hybrid DFT (HSE06) predicts that LiFeBr4 (space group Cmmm, no. 65) has an E_form of -1.08 eV per atom.
SevenNet-l3i5 (machine-learned potential) predicts that BaO4I2 (space group Ccce, no. 68) (remark: doubtful: the cell is unstable against strain in DFT) has a Voigt–Reuss–Hill shear modulus of 10.66 GPa, a Young's modulus (Voigt–Reuss–Hill average) of 27.68 GPa, a Poisson's ratio (Voigt–Reuss–Hill average) of 0.298, a polycrystalline longitudinal sound velocity of 2.843 km/s, a polycrystalline transverse sound velocity of 1.525 km/s and an elastic Debye temperature θ_D of 176.9 K.
optB86b-vdW predicts that LaNiSi2 (space group R-3m, no. 166) has a V/N of 18.2 Å³/atom.
hybrid DFT (HSE06) predicts that Mg2Cd3O5 (space group I4/mmm, no. 139) has a calculated energy band gap of 1.54 eV.
r²SCAN+D3(BJ)-ATM predicts that Ba3SiS4O (space group R3m, no. 160) has an E_form of -2.24 eV per atom.
hybrid DFT (HSE06) gives MgLa2ZrO6 (space group C2/m, no. 12) a calculated minimum direct band gap of 5.792 eV.
SevenNet-l3i5 (machine-learned potential) predicts that V8Pd (space group I4/mmm, no. 139) (pressurized to 3 GPa) has a lowest zone-center optical phonon frequency (negative if imaginary) of 97.78 cm-1.
DFT (r2SCAN) gives Pd2RhIn3 (space group P-3m1, no. 164) (remark: without LO-TO splitting) a highest phonon wavenumber at q = 0 (without LO–TO splitting) of 163 cm-1.
r²SCAN-L predicts that LaAuGa6 (space group P4/mmm) has an E_form of -0.43 eV per atom.
r²SCAN+SOC predicts that Cu2AuSn2 (space group P3m1, no. 156) has an E_form of 0.06 eV per atom.
DFT (r2SCAN) gives K2HgSiSe4 (space group I-42m) a hole effective mass (harmonic mean over directions) of 1.140 m0.
DFT (PBEsol) predicts that RbPCl6 (space group C2/m, no. 12) has a lowest zone-center optical phonon frequency (negative if imaginary) of 30.04 cm-1.
DFT (r2SCAN) gives Ta3W2Ti (space group Cmm2, no. 35) a calculated energy band gap of 0.00 eV.
DFT (r2SCAN) predicts that Li2TaNbO6 (space group Amm2, no. 38) ((001) plane strained biaxially by +1%) has a V/N of 14.1 Å³/atom.
DFT (PBEsol) gives YScO2S (space group P4mm, no. 99) a c13 of 70.77 GPa, a c33 of 152.2 GPa, a c44 of 14.42 GPa and a Poisson's ratio (Voigt–Reuss–Hill average) of 0.348.
Experiment gives unstrained Bi2O2Se (I4/mmm) a volume of 18.49 Å³/atom (diffraction). PET-OMat-S (machine-learned potential) gives Bi2O2Se (space group I4/mmm) (+1% uniaxial strain along [100]) a V/N of 19.1 Å³/atom.
DFT (r2SCAN) predicts that CsInSe (space group C2/m, no. 12) has a lowest zone-center optical phonon frequency (negative if imaginary) of 30.70 cm-1, an orientationally averaged electronic relative permittivity ε_r,∞ of 4.949 and a long-wavelength index of refraction (isotropic average) of 2.225.
r²SCAN+D4 gives Zn2Si2PAs3 (space group C2, no. 5) a V/N of 20.6 Å³/atom.
DFT (r2SCAN) predicts that TaNbMo6 (space group P4/mmm, no. 123) ((100) plane strained biaxially by +1%) (remark: without LO-TO splitting) has a highest phonon wavenumber at q = 0 (without LO–TO splitting) of 257 cm-1.
optB88-vdW gives BaAl2S4 (space group I422, no. 97) an E_form of -1.77 eV per atom.
hybrid DFT (HSE06) predicts that Cd2HgSSe2 (space group P3m1, no. 156) has a calculated energy band gap of 0.88 eV.
DFT (r2SCAN) predicts that Sr2MgB2S6 (space group C2/m, no. 12) has a hole effective mass (harmonic mean over directions) of 0.683 m0 and a largest normal-mode wavenumber at the simulation cell's Brillouin-zone center of 863.7 cm-1.
r²SCAN+SOC gives MgRhCuIn (space group Pmmm, no. 47) an E_form of -0.33 eV per atom.
Experimentally, GeO2 (P3121) has a = 4.987, c = 5.652 Å (α-quartz type, 299 K) and a density of 4.228 g/cm³ (α-quartz type, 298 K). DFT (r2SCAN) gives hexagonal GeO2 a lattice parameter along the a axis of 4.988 angstrom, a unit-cell parameter c of 5.675 angstrom, a calculated density of 4.262 g/cm^3, a mean nearest-neighbour distance of 1.742 angstrom, a shortest center-to-vertex distance in the Ge coordination polyhedron of 1.742 angstrom and a maximum first-shell Ge–neighbour separation r_max of 1.749 angstrom.
DFT (r2SCAN) predicts that Pb4Ge2S3Se3 (space group C2/m) has a calculated energy band gap of 0.51 eV.
DFT (r2SCAN) gives RbVCl6 (space group F-43m, no. 216) (remark: doubtful) an electron effective mass m* of 2.18 m0.
DFT (PBEsol) gives CuCd (space group Pnma) an E_form of 0.06 eV per atom.
DFT (r2SCAN) gives chalcopyrite CuInSe2 (under uniaxial strain of +1.6% in the [110] direction, other dimensions fixed) a mean nearest-neighbour distance of 2.483 angstrom, a shortest center-to-vertex distance in the Cu coordination polyhedron of 2.434 angstrom and a maximum first-shell Cu–neighbour separation r_max of 2.441 angstrom.
optB88-vdW gives fct FePt (uniaxial strain ∥ [100]: +3%) (remark: doubtful) an E_strain of 10.26 meV/atom.
DFT (r2SCAN) predicts that Li7Sb (space group P-6m2, no. 187) has an E_form of -0.28 eV per atom.
optPBE-vdW predicts that Ba2ScBiO6 (space group R-3) (remark: doubtful) has a hole effective mass (harmonic mean over directions) of 2.046 m0.
In experiments on unstrained Ni0.5Pt0.5 (alloy, Fm-3m), the ordered moment is 0.28 μB (for Ni, magnetic diffuse neutron scattering). DFT (LDA) gives PtNi (space group R-3m, no. 166) (same cell size and shape as CuNi) a density of electronic states g(E) within roughly 0.2 eV on either side of the Fermi level of 1.546 states/eV per atom, an average Fermi velocity of 3.542 10⁵ m/s, a spin polarization near E_F of -24.08 % and a maximum local spin moment of 0.335 μB.